YMnNi4 (F-43m): theory against experiment

### Lattice constant a
| source | value | notes |
|---|---|---|
| DFT (r2SCAN) | 6.888 Å | calculated |
| experiment | 6.972 Å | polycrystal, Debye-Scherrer X-ray diffraction |